First-principles data

Formula  Space group  Functional  Result  experiment
MgTa2O6  Pmn21  r²SCAN shifted to the HSE06 gap  real part of the refractive index for E ∥ a at 589 nm 2.17; refractive index along the b axis at 589 nm 2.19; refractive index at 589 nm for light polarized along c 2.11  MgTa2O6 (P42/mnm): refractive index 2.07 (in the basal plane, direct focusing in a polarizing microscope), refractive index 2.18 (along c, direct focusing in a polarizing microscope)
Co3 Cr1 O8  C2/m  r²SCAN+U+rVV10 shifted to the HSE06 gap  principal refractive index at 589 nm (17° from a) 2.48; refractive index at 49° from [001] at a wavelength of 589 nm 3.22; refractive index along the b axis at 589 nm 3.34  -
Ce1 Rb1 Se4  P4/nbm  r²SCAN+rVV10 shifted to the HSE06 gap  n$_{⊥c}$ (λ = 589 nm) 3.00; refractive index at 589 nm for light polarized along c 2.29  -
Al2 Br8 Ca1 Hg1  R-3  r²SCAN+rVV10 shifted to the HSE06 gap  n$_{⊥c}$ (λ = 589 nm) 1.90; refractive index at 589 nm for light polarized along c 1.92  -
Al1 Na3 Se3  P2$_{1}$/c  r²SCAN+rVV10 shifted to the HSE06 gap  refractive index along the b axis at 589 nm 2.13; principal refractive index at 589 nm (47° from a) 2.14; refractive index at 18° from [001] at a wavelength of 589 nm 2.15  -
lecontite (NH$_{4}$NaSO$_{4}$·2H$_{2}$O)  -  r²SCAN+rVV10 shifted to the HSE06 gap  real part of the refractive index for E ∥ a at 589 nm 1.47; refractive index along the b axis at 589 nm 1.50; refractive index at 589 nm for light polarized along c 1.49  refractive index 1.453 (lecontite, at 589 nm, greatest principal value)
Cu1 F11 Hf2  C2/c  r²SCAN shifted to the HSE06 gap  refractive index along the b axis at 589 nm 1.63; refractive index at 22° from [001] at a wavelength of 589 nm 1.66; principal refractive index at 589 nm (63° from a) 1.75  -
Ba1 Pt1 Pu1 S3  Cmcm  r²SCAN shifted to the HSE06 gap  real part of the refractive index for E ∥ a at 589 nm 2.87; refractive index along the b axis at 589 nm 2.90; refractive index at 589 nm for light polarized along c 3.38  -
Li2 Se4 Sn1 Zn1  Pc  r²SCAN shifted to the HSE06 gap  index of refraction at 589 nm for light polarized perpendicular to the ab-plane 2.50; real part of the refractive index for E ∥ a at 589 nm 2.53; refractive index along the b axis at 589 nm 2.54  -
Ag1 Al2 Cu1 Te4  I-4  r²SCAN+rVV10 shifted to the HSE06 gap  n$_{⊥c}$ (λ = 589 nm) 3.14; refractive index at 589 nm for light polarized along c 3.16  -
Na2USe4  Cmmm  r²SCAN+rVV10 shifted to the HSE06 gap  real part of the refractive index for E ∥ a at 589 nm 2.58; refractive index along the b axis at 589 nm 3.20; refractive index at 589 nm for light polarized along c 2.18  -
B3 Cl6 N3  R3  r²SCAN+rVV10 shifted to the HSE06 gap  n$_{⊥c}$ (λ = 589 nm) 1.85; refractive index at 589 nm for light polarized along c 1.58  -
Cs1 La1 Mg1 Se3  Cmcm  r²SCAN+rVV10 shifted to the HSE06 gap  real part of the refractive index for E ∥ a at 589 nm 2.33; refractive index along the b axis at 589 nm 2.20; refractive index at 589 nm for light polarized along c 2.30  -
C$_{14}$H$_{32}$CaN$_{10}$O$_{16}$  P-1  r²SCAN+rVV10 shifted to the HSE06 gap  n(589 nm) at 33° from the b axis 1.50; principal refractive index at 589 nm (3° from a) 1.71; refractive index at 38° from [001] at a wavelength of 589 nm 1.91  -
Ba1 Se4 Y2  Cmcm  r²SCAN+rVV10 shifted to the HSE06 gap  real part of the refractive index for E ∥ a at 589 nm 2.71; refractive index along the b axis at 589 nm 2.68; refractive index at 589 nm for light polarized along c 2.66  -
B2 O6 Pb1 Pd1  R-3  r²SCAN shifted to the HSE06 gap  n$_{⊥c}$ (λ = 589 nm) 2.75; refractive index at 589 nm for light polarized along c 2.56  -